Within PET-OMat-S (machine-learned potential), Eu2 Se1 Te1 [Pmmn, orthorhombic] is found to have an average volume per atom of 32.0 Å3/atom. Within DFT-HSE06, La1 O4 Sr1 [Cm, monoclinic] is found to have an average volume per atom of 16.7 Å3/atom. Cd2 Ra1 Sb2 [P-3m1, trigonal] (at 2 GPa) was studied in r²SCAN-L, where its average volume per atom equals 32.6 Å3/atom. Within DFT-PBEsol, Al6 Nb2 Ni3 Rh1 [I4mm, tetragonal] (at 5 GPa) is found to have an average volume per atom of 13.2 Å3/atom. Hf1 Mg3 Y2 [P4/mmm, tetragonal] was studied in rMS-RPBEl, where its average volume per atom equals 25.7 Å3/atom. As1 Mg2 Na2 P1 [P4mm, tetragonal] was studied in DFT-PBEsol, where its average volume per atom equals 21.9 Å3/atom. Within r²SCAN+rVV10, stannous sulfide [P3m1, trigonal] (-0.75% biaxial strain in the (0001) plane) is found to have an average volume per atom of 27.5 Å3/atom. As measured, unstrained SnS (Pnma) has a volume of 24.31 Å³/atom (diffraction). Within HSEsol, Ba1 Mg1 Zn2 [Amm2, orthorhombic] is found to have an average volume per atom of 26.9 Å3/atom. Within BLYP, alpha-PbO2-type tin(IV) oxide is found to have an average volume per atom of 12.8 Å3/atom. Measurements on SnO2 (P42/mnm) find a volume of 11.92 Å³/atom (diffraction). Ba2 Ge1 Se4 [P21/m, monoclinic] was studied in DFT (LDA), where its average volume per atom equals 28.9 Å3/atom. Experiment gives it a volume of 30.72 Å³/atom (diffraction). Au1 Ge1 Zr4 [I422, tetragonal] was studied in OFR2, where its average volume per atom equals 20.3 Å3/atom. Within DFT-r2SCAN, silver sesquioxide [Fdd2, orthorhombic] (+3% uniaxial strain along [001]) is found to have an average volume per atom of 12.7 Å3/atom. When unstrained Ag2O3 (Fdd2) is measured, the volume is 12.36 Å³/atom (diffraction). Within HSE12, rock-salt PbSe [Fm-3m] (-2.4% biaxial strain in the (110) plane) is found to have an average volume per atom of 28.4 Å3/atom. In experiments on unstrained PbSe (Fm-3m), the volume is 28.67 Å³/atom (298 K, diffraction). Hg1 Mg1 Se2 [I-42d, tetragonal] (+2% uniaxial strain along [001]) was studied in DFT-r2SCAN, where its average volume per atom equals 27.9 Å3/atom. Within DFT-r2SCAN, delafossite PdCoO2 [R-3m] (+1.2% biaxial strain in the (0001) plane) is found to have an average volume per atom of 10.4 Å3/atom. MgCd2SSe2 [P3m1] was studied in WC, where its average volume per atom equals 20.8 Å3/atom.